Formula & Space group & Case & Functional & Remark & Highest zone-center phonon [cm-1] & lab value \\
\hline
GaInMo$_{2}$O$_{8}$ & P$\bar{3}$m1 & - & BLYP & without LO-TO splitting & 937 & - \\
CuLuS$_{2}$ & P3m1 & - & DFT-PBEsol & without LO-TO splitting & 349 & - \\
GaAlAsSb & P3m1 & at 8 GPa & DFT-r2SCAN & without LO-TO splitting & 375 & - \\
wurtzite CdTe & - & under 8 GPa & DFT-PBEsol & without LO-TO splitting & 185 & CdTe (F-43m) at ambient pressure: highest zone-centre phonon 141 cm⁻¹ (Raman scattering) \\
CdPbSb$_{4}$Sn$_{2}$ & I$\bar{4}$ & under biaxial strain of +1.6% in the (001) plane & PET-OMat-S (machine-learned potential) & without LO-TO splitting & 155 & - \\
Ba$_{2}$Cl$_{6}$Sr & P$\bar{6}$2m & - & PET-OMat-S (machine-learned potential) & without LO-TO splitting & 217 & - \\
AlTiW & I4mm & - & DFT-PBEsol & without LO-TO splitting & 341 & - \\
GeI$_{3}$Tl & R$\bar{3}$ & - & HISS & without LO-TO splitting & 177 & - \\
LaNiO$_{2}$ & P4/mmm & under biaxial strain of -1.6% in the (001) plane & HSEsol & doubtful; without LO-TO splitting & 625 & - \\
Mg$_{4}$SeTe$_{3}$ & Amm2 & - & DFT-r2SCAN & without LO-TO splitting & 290 & - \\
Ba3CdN2O & P4/mmm & on the lattice of Ba3CoN2O & SevenNet-0 (machine-learned potential) & without LO-TO splitting & 625 & - \\
AlPd$_{2}$Y & P6$_{3}$/mmc & - & HSE12 & without LO-TO splitting & 281 & - \\
B2NAs & P-4m2 & at 7.5 GPa & DFT-r2SCAN & without LO-TO splitting & 887 & - \\
AsGa$_{2}$In$_{2}$N$_{3}$ & Pmm2 & lattice fixed to that of In$_{2}$Al$_{2}$N$_{3}$As & DFT-r2SCAN & without LO-TO splitting & 582 & - \\
low-pressure BMg$_{3}$N$_{3}$ & - & under biaxial strain of +1.6% in the (10$\bar{1}$0) plane & DFT-PBEsol & without LO-TO splitting & 1796 & - \\
AsCaNaO$_{4}$ & I$\bar{4}$ & - & DFT-r2SCAN & without LO-TO splitting & 832 & - \\
AlIn$_{2}$Sb$_{3}$ & P3m1 & lattice fixed to that of In$_{2}$GaSb$_{3}$ & DFT-r2SCAN & without LO-TO splitting & 317 & - \\
B$_{3}$InP$_{2}$Sb$_{2}$ & P3m1 & - & DFT-r2SCAN & without LO-TO splitting & 692 & - \\
Ba2Mg & I4/mmm & on the lattice of Ba2Al & DFT (LDA) & doubtful: it relaxed to a cell whose proportions differ from the given one's by over 8%; without LO-TO splitting & 191 & - \\
As$_{4}$In$_{5}$P & R3m & - & DFT-PBEsol & without LO-TO splitting & 308 & - \\
AgInI4 & I-4 & at 3 GPa & DFT-HSE06 & without LO-TO splitting & 190 & - \\
CuNbZn & Cmcm & - & DFT-PBEsol & without LO-TO splitting & 274 & - \\
PbS$_{2}$Se$_{2}$Si & C2 & - & DFT-PBEsol & without LO-TO splitting & 528 & - \\
AsB$_{2}$Ga$_{2}$N$_{2}$Sb & Cm & - & DFT-PBEsol & without LO-TO splitting & 850 & - \\